- NaGe₅ (sodium germanide) (space group P-42₁m), uniaxially strained by -1% along [110]: LDA volume 19.9 Å3/atom
- Ag6InSn (space group P4/mmm): LAK volume 20.7 Å3/atom
- SnGeTe2 (space group P4/mmm): r2SCAN volume 29.5 Å3/atom
- A15 Mo3Pt (space group Pm-3n), +2% biaxial strain in the (111) plane: PET-MAD-S 1.6 (machine-learned potential) volume 15.7 Å3/atom; vs lab value: unstrained Mo3Pt (Pm-3n): volume = 15.50 Å³/atom (diffraction)
- MgNiFe₄O₈ (magnesium nickel iron oxide) (space group R3m): PBE volume 10.7 Å3/atom
- InGaAsSb (space group P3m1): PBEsol volume 28.5 Å3/atom
- Ba3ZrHf2O9 (space group P4/mmm): PBE+rVV10L volume 14.8 Å3/atom
- ZrTi₃O₈ (zirconium titanium oxide) (space group Cmmm): rigid-ion Morse (force field) volume 11.0 Å3/atom
- Zn₆S₅Te (space group Cm): Stillinger-Weber (force field) volume 21.4 Å3/atom
- Cs₂AlGaS₄ (cesium aluminum gallium sulfide) (space group C2), biaxial ε∥ = +1.2%, (001) plane: MS2 volume 32.1 Å3/atom
- MnPS3 (space group C2/m): rev-vdW-DF2 volume 19.9 Å3/atom
- WMo₂VTe₈ (tungsten molybdenum vanadium telluride) (space group Pm), biaxial ε∥ = +0.5%, (001) plane: PBE+D3(BJ) volume 24.0 Å3/atom
- KScMg₂F₈ (potassium scandium magnesium fluoride) (space group Cm): PBE volume 13.6 Å3/atom
- platinum monogermanide (space group F-43m), pressurized to 4 GPa: PW91 volume 21.7 Å3/atom; vs lab value: PtGe (Pnma) at ambient pressure: volume = 16.14 Å³/atom (diffraction)
- aluminium orthophosphate (space group I-4), biaxial ε∥ = -0.75%, (001) plane: PBEsol volume 15.5 Å3/atom; vs lab value: unstrained AlPO4 (I-4): volume = 12.94 Å³/atom (diffraction)
- C₃Si₂ (space group R3m): GFN1-xTB (tight binding) volume 10.4 Å3/atom